First-principles data

Al2RuW (space group Ama2) by r2SCAN meta-GGA => bulk resistivity at room temperature 132 uOhm cm
Al5P3Sb2 (space group R3m) by HISS+SOC => cell volume per atom 24 Å^3/atom
CuAgYMg (space group F-43m) by HSE06 hybrid DFT => N(E) within ~0.2 eV of E_F 0.665 states/eV per atom, ⟨v_F⟩ 5.718 10⁵ m/s
NbPt2 (space group Immm) by BEEF-vdW => cell volume per atom 16 Å^3/atom [experiment: volume 15.60 Å³/atom (diffraction)]